First-principles data

tetragonal BaZrSeS<sub>2</sub> (space group P4/mmm) was studied in r2SCAN + SOC, where its electronic band gap at the r2SCAN+SOC level equals 0.58 eV.
Within r2SCAN + SOC, vacancy-ordered double perovskite K2TiCl6 (space group Fm-3m) is found to have an electronic band gap at the r2SCAN+SOC level of 2.33 eV.
monoclinic C<sub>4</sub>H<sub>3</sub>CuI<sub>2</sub>N<sub>2</sub> (space group P2<sub>1</sub>/c) was studied in r2SCAN + SOC, where its electronic band gap at the r2SCAN+SOC level equals 0.94 eV.
Within r2SCAN + SOC, orthorhombic La<sub>3</sub>GaO<sub>6</sub> (space group Cmc2<sub>1</sub>) is found to have an electronic band gap at the r2SCAN+SOC level of 4.44 eV.
RbTlAg2Cl4 (space group I222) was studied in r2SCAN + SOC, where its electronic band gap at the r2SCAN+SOC level equals 2.11 eV.
Within r2SCAN + SOC, AgBiPdSe3 (space group P212121) is found to have an electronic band gap at the r2SCAN+SOC level of 0.56 eV.
Y4N2Te2S (space group C2/m) was studied in r2SCAN + SOC, where its electronic band gap at the r2SCAN+SOC level equals 0.65 eV.
Within r2SCAN + SOC, cubic NaAg<sub>3</sub>S<sub>2</sub> (space group Fd-3m) is found to have an electronic band gap at the r2SCAN+SOC level of 1.44 eV.
orthorhombic NaSn<sub>2</sub>Cl<sub>5</sub> (space group Pnnm) was studied in r2SCAN + SOC, where its electronic band gap at the r2SCAN+SOC level equals 3.22 eV.
monoclinic Sr<sub>2</sub>InTaO<sub>6</sub> (space group C2/m) was studied in r2SCAN + SOC, where its electronic band gap at the r2SCAN+SOC level equals 4.66 eV. In experiments on Sr2InTaO6 (P21/c), the band gap is 3.84 eV (powder, diffuse reflectance).
Sr10Mg5W2Mo3O30 (space group C2/m) was studied in r2SCAN + SOC, where its electronic band gap at the r2SCAN+SOC level equals 2.59 eV.
Cs4ThO4 (space group C2/m) was studied in r2SCAN + SOC, where its electronic band gap at the r2SCAN+SOC level equals 2.33 eV.